Calculated properties

| Formula | Space group | Case | Theory | Remark | Result | measured |
|---|---|---|---|---|---|---|
| CdGeNBi | P3m1 | - | PBE | - | density of states within about 0.2 eV of the Fermi level 0.176 states/eV per atom; mean Fermi velocity 3.530 10⁵ m/s | - |
| Li3As | Fm-3m | - | PBE | - | Poisson's ratio (Hill average) 0.176; longitudinal speed of sound in a polycrystal 5.460 km/s; transverse speed of sound in a polycrystal 3.425 km/s; elastic Debye temperature 461.4 K | - |
| MnSbSe2I | C2/m | spins ferromagnetic | LDA | - | largest spin moment on one atom 4.406 μB | - |
| TiV2NbO8 | Cmmm | +1.2% biaxial strain in the (100) plane | PBEsol | - | calculated band gap 0.00 eV | - |
| VHfCN | I-4m2 | lattice fixed to that of TiHfCN | rev-vdW-DF2 | - | density of states within about 0.2 eV of the Fermi level 0.465 states/eV per atom | - |
| Ag2CuSn | P3m1 | at 6 GPa | MACE-MPA-0 (machine-learned potential) | - | volume 17.6 Å³/atom | - |
| InAlO3 | C2/m | - | PBE | - | calculated band gap 2.32 eV | - |
| Ir2Mn4O9 | P-3c1 | - | PBE+U | - | volume 11.4 Å³/atom | - |
| PbRuO3 | Pm-3m | - | SevenNet-0 (machine-learned potential) | - | longitudinal speed of sound in a polycrystal 4.588 km/s; transverse speed of sound in a polycrystal 1.447 km/s; elastic Debye temperature 209.6 K | - |
| Al4Te2SeS | P3m1 | -3% equibiaxial strain in (0001) | PBE+D3(BJ) | - | strain normal to the (0001) plane 1.575 % | - |
| Y3GaN4 | P-43m | lattice fixed to that of Y3ScN4 | PBE | - | mean distance to the nearest neighbour 2.177 Å; mean distance from the Ga site to its 4 nearest neighbours 2.108 Å | - |
| AuIn2 | R3m | - | SevenNet-0 (machine-learned potential) | - | volume 24.0 Å³/atom | AuIn2 (Fm-3m): volume 22.91 Å³/atom (diffraction) |
| Mg2YTaO6 | P4/mmm | - | SevenNet-l3i5 (machine-learned potential) | - | formation energy -2.24 eV/atom | - |
| cubic BaTiO3 | - | +1.2% equibiaxial strain in (111) | rSCAN | - | calculated band gap 2.01 eV | unstrained BaTiO3 (Pm-3m): band gap 3.41 eV (thermal gap from high-temperature equilibrium conductivity (above 600 C), conductivity minimum vs PO2) |
| LaTaO4 | P-4m2 | - | CHGNet 0.3.0 (machine-learned potential) | - | volume 12.7 Å³/atom | LaTaO4 (Cmc21): volume 13.70 Å³/atom (diffraction) |
| La3Sc3In2C2 | P-4m2 | - | PBEsol | - | density 5.900 g/cm³; mean distance to the nearest neighbour 2.556 Å; lattice constant a 4.805 Å; lattice constant c 9.818 Å; mean distance from the In site to its 12 nearest neighbours 3.424 Å | - |
| Ti4Ru5Ni | P4/mmm | - | MACE-MPA-0 (machine-learned potential) | - | elastic constant C44 88.03 GPa; Poisson's ratio (Hill average) 0.316; longitudinal speed of sound in a polycrystal 6.219 km/s; transverse speed of sound in a polycrystal 3.229 km/s; elastic Debye temperature 444.2 K | - |
| Cs2Ag2TiTe4 | P4_2/mcm | - | HSE06 | - | calculated band gap 1.51 eV | - |
| Ruddlesden-Popper Ba2ZrO4 | I4/mmm | - | HSE06 | - | calculated smallest direct gap 4.770 eV | - |
| CaO | - | P = 6 GPa | r2SCAN | - | volume 13.3 Å³/atom | CaO (Fm-3m) at ambient pressure: volume 13.94 Å³/atom (298 K, diffraction) |
| CuAu-ordered Ga2PAs | P-4m2 | +1% uniaxial strain along [001] | PBEsol | - | energy relative to the unstrained cell 0.534 meV/atom; uniaxial stress, positive in tension 0.894 GPa | - |
| ZrTaTi2Si4 | Pmmm | P = 8 GPa | PBEsol | - | longest distance from Si to its first shell of neighbours 2.892 Å; change in volume -5.000 % | - |
| In3Ga2AlN6 | P3m1 | - | PBEsol | doubtful: the differences between the cells may be largely numerical noise or rounding | electron effective mass 0.08 m_e | - |
| HfTiN2 | P-6m2 | - | PET-MAD-S 1.6 (machine-learned potential) | - | lowest optical phonon at the zone centre (negative if imaginary) 197.7 cm⁻¹ | - |
| Ni3Zn3Ge2 | Pm | +1% equibiaxial strain in (001) | PET-OMat-S (machine-learned potential) | - | energy relative to the unstrained cell 1.283 meV/atom; mean in-plane stress, positive in tension 1.597 GPa | - |
| TlTe | I4/mcm | - | TPSS | doubtful | density of states within about 0.4 eV of the Fermi level 0.240 states/eV per atom | - |
| SrPbTi2O6 | Fm-3m | - | r2SCAN+rVV10 | - | volume 12.0 Å³/atom | - |
| IrCo2 | P3m1 | +0.5% uniaxial strain along [1-100] | PBE | - | lattice constant a 2.653 Å; lattice constant c 12.28 Å; density 13.81 g/cm³; mean distance to the nearest neighbour 2.527 Å; shortest distance from Co to its first shell of neighbours 2.459 Å; longest distance from Co to its first shell of neighbours 2.653 Å | - |
| W3MoTe8 | Pm | - | LDA | - | density of states within about 0.4 eV of the Fermi level 0.323 states/eV per atom | - |
| CdZnTe2 | P3m1 | +1.5% equibiaxial strain in (0001) | WC | - | calculated band gap 0.49 eV | - |
| CdZn5O6 | P3m1 | - | PET-OMat-S (machine-learned potential) | - | volume 13.1 Å³/atom | - |
| Na2GeO3 | Cmc2_1 | P = 15 GPa | PBEsol | doubtful | hole mass (harmonic mean over directions) 2.900 m_e | - |